First-principles data

## cubic MgZnSc4O8 (space group F-43m, cubic)
mBJ results
hole effective mass (harmonic mean over directions): 1.570 m0

## rock-salt RbCl (space group Fm-3m)
DFT-LDA results
mean atomic volume: 32.4 Å^3/atom
measured: volume = 35.60 Å³/atom (diffraction)